Simulation summary

Crystal & Symmetry & System & Method & Remark & Result & experiment \\
\hline
GaAl$_2$Zn$_3$Y$_3$La$_3$ & Imm2 & - & DFT (PBEsol) & - & incompressibility 60 GPa & - \\
CuRu & Pmma & - & HSE06 hybrid DFT & - & V/N 12.8 Å^3/atom & - \\
hexagonal iron germanide & P6/mmm & - & HSE06 hybrid DFT & without LO-TO splitting & maximum zone-center phonon frequency (no LO-TO splitting) 305 cm⁻¹ & FeGe (cubic B20, P213): highest zone-centre phonon 290 cm⁻¹ (single crystal, far-infrared reflectivity) \\
Al$_2$Ru$_3$Mo & P4/mmm & - & SevenNet-l3i5 (machine-learned potential) & - & formation energy from the elements -0.46 eV atom⁻¹ & - \\
dihafnium sulfide (Hf$_2$S) & P6$_3$/mmc & +2.4% [11$\bar{2}$0] uniaxial strain & DFT-LDA & - & mean density of states in a window of roughly ±0.2 eV centred on E$_F$ 0.421 states/eV per atom; elastic strain energy 4.531 meV/atom; tension-positive uniaxial stress 3.511 GPa & - \\
NiSiP & F-43m & - & MACE-MPA-0 (machine-learned potential) & doubtful: the cell is unstable against strain in DFT & elastic stiffness coefficient c$_{11}$ 140.7 GPa; elastic stiffness coefficient c$_{12}$ 116.2 GPa; elastic stiffness coefficient c$_{44}$ -3.36 GPa & - \\
Ru$_3$NbB & Pm$\bar{3}$m & - & mBEEF & - & calculated bandgap energy 0.00 eV & - \\
Nb$_3$TiC$_2$P$_2$ & P3m1 & - & MACE-MPA-0 (machine-learned potential) & - & formation energy from the elements -0.87 eV atom⁻¹ & - \\
Mn$_2$CaO$_8$ & P$\bar{3}$m1 & - & PET-OMat-S+D3(BJ) (machine-learned potential) & - & softest optical mode frequency at q = 0 (negative if unstable) 32.36 cm⁻¹ & - \\
WFe2Ni & P4/mmm & at 2.5 GPa & MACE-MPA-0 (machine-learned potential) & without LO-TO splitting & maximum zone-center phonon frequency (no LO-TO splitting) 257 cm⁻¹ & - \\
Heusler SnCo$_2$Ti & Fm$\bar{3}$m & - & MS2 & - & total magnetic moment per atom 0.50 μB per atom & saturation moment per atom 0.482 μB (L2_1) \\
Sn$_4$SiGe$_5$ & Imm2 & - & optB88-vdW & - & mean density of states in a window of roughly ±0.4 eV centred on E$_F$ 0.120 states/eV per atom; energy relative to the composition-weighted average of Sn$_2$Si$_3$ and Sn$_2$Ge$_3$ in their Imm2 forms 7.165 meV/atom & - \\